Computed values

SrTaNO2 (space group C2/m) | DFT (PBEsol) | calculated Eg (direct): 1.156 eV [experiment: SrTaNO2 (tetragonal perovskite, I4/mcm): band gap 2.1 eV (powder, diffuse reflectance)]
cubic PtGeAs (space group F4̄3m) | DFT (r2SCAN) | formation energy from the elements: -0.21 eV per atom
rhombohedral TaWCN (space group R3m), -3% [0001] uniaxial strain | DFT (PBEsol) | a-axis length: 3.145 Å | c: 14.76 Å | ρ: 15.40 g/cm^3 | mean distance to the closest neighbouring atom: 2.138 Å | shortest center-to-vertex distance in the C coordination polyhedron: 2.087 Å | maximum first-shell bond length around carbon: 2.162 Å
rock-salt SrO (space group Fm-3m) | SevenNet-l3i5+D3(BJ) (machine-learned potential) | average volume per atom: 17.2 Å3/atom [experiment: volume 14.99 Å³/atom (diffraction)]
monoclinic MgCdZn₂S₄ (space group Pm) | RPBE+D3 | effective mass of electrons: 0.20 m_0
hexagonal Co₆ZrSiGe₅ (space group P6̄m2), +0.5% [11̄00] uniaxial strain | DFT (PBEsol) | average DOS within approximately ±0.4 eV of the Fermi level: 0.716 states/eV per atom | E(ε) − E(0): 0.242 meV atom⁻¹ | σ_uniaxial (tensile > 0): 1.419 GPa
Hf2S3O (space group P21), -0.8% biaxial strain in the (100) plane | DFT (PBE) | average volume per atom: 19.0 Å3/atom
cubic HfZr (space group Pm3̄m) | SCAN | formation energy from the elements: 0.14 eV per atom
tetragonal Mn₆AuZnN₂ (space group P4/mmm) | DFT (PBEsol) | total magnetic moment per atom: 0.98 Bohr magnetons per atom
MgZnO2 (space group I-42d) | SevenNet-l3i5 (machine-learned potential) | energy relative to the ordered Cmmm structure: -2.440 meV atom⁻¹
Zn2PBr (space group R3m) | rev-vdW-DF2 | average volume per atom: 24.2 Å3/atom
tetragonal InGaN₂ (space group P4̄m2) | PBE0 | calculated Eg (direct): 1.900 eV [experiment: In0.5Ga0.5N (alloy, wurtzite, P63mc): band gap 1.75 eV (film, 295 K, optical absorption)]
BiSb₃S₆, nanosheet | DFT (PBE) (remark: doubtful) | EA: 3.86 eV
LaPd2As2 (space group I4/mmm) | DFT (PBEsol) | average DOS within approximately ±0.2 eV of the Fermi level: 0.341 states/eV per atom
CoGa2 (space group P4/mmm) | DFT (PBEsol) (remark: without LO-TO splitting) | highest optical phonon frequency at Γ: 253 cm-1
orthorhombic Cd₂SeSO₈ (space group Amm2), constrained to the Cu₂SeSO₈ lattice | mBJ | calculated Eg (direct): 5.529 eV
Al5GaP6 (space group P31m), +0.8% biaxial strain in the (0001) plane | hybrid DFT (HSE06) | calculated Eg (direct): 2.812 eV
W2MoO9 (space group Cmmm), +1.6% uniaxial strain along [001] | DFT (PBE) (remark: doubtful: the gap is so narrow that the bands may be inverted) | effective mass of electrons: 0.23 m_0
monoclinic Si₄Ge₃ (space group C2/m) | SCAN | average DOS within approximately ±0.2 eV of the Fermi level: 0.326 states/eV per atom
NbWMo2Ge8 (space group Pmmm), +1% uniaxial strain along [100] | DFT (PBEsol) | a-axis length: 3.344 Å | unit-cell edge length b: 6.608 Å | c: 8.247 Å | ρ: 9.564 g/cm^3 | mean distance to the closest neighbouring atom: 2.688 Å | shortest center-to-vertex distance in the Mo coordination polyhedron: 2.695 Å
hexagonal SiSb (space group P6̄m2) | DFT (PBEsol) | average DOS within approximately ±0.2 eV of the Fermi level: 0.556 states/eV per atom
WReS₄, nanosheet | DFT (PBE) | average DOS within approximately ±0.2 eV of the Fermi level: 0.537 states/eV per atom
pyrite-type CdS₂ (space group Pa3̄) | DFT (PBEsol) | lowest ω_opt(Γ) (< 0 if imaginary): 52.01 cm-1 | average ε∞: 8.044 | directionally averaged long-wavelength refractive index: 2.836 | extraordinary minus ordinary refractive index: 0.000
rhombohedral CsGeBr3 (space group R3m) | GW (G0W0 from PBEsol) | calculated energy band gap: 1.07 eV
cubic Mg₃SbH₃ (space group Pm3̄m) | DFT (PBEsol) | effective mass of electrons: 0.23 m_0
VOBr, sheet, +4% uniaxial strain along a shortest lattice vector | DFT (PBEsol) | total magnetic moment per atom: 0.67 Bohr magnetons per atom
cubic CsRbO (space group F4̄3m), (001) plane strained biaxially by -1.5%, remaining dimensions unchanged | DFT (r2SCAN) | calculated energy band gap: 1.99 eV
TiMoPt3Co3 (space group P-4m2), on the lattice of TiMoRu3Co3 | DFT-LDA | average DOS within approximately ±0.2 eV of the Fermi level: 0.906 states/eV per atom | maximum atom-resolved spin moment: 0.001 μB
HgZn3Se2Te2 (space group Pmm2) | optB88-vdW | calculated Eg (direct): 0.363 eV
4H-gold | AM05 | average DOS within approximately ±0.2 eV of the Fermi level: 0.294 states/eV per atom
trigonal InAuSb₂ (space group P3m1), constrained to the InGaSb₂ lattice | DFT (PBE) | mean distance to the closest neighbouring atom: 2.746 Å | ⟨dNN⟩ (Au site, 4-fold coordination): 2.722 Å
hexagonal MnMoN₂ (space group P6̄m2) | DFT (PBE) (remark: not the ground state) | formation energy from the elements: -0.31 eV per atom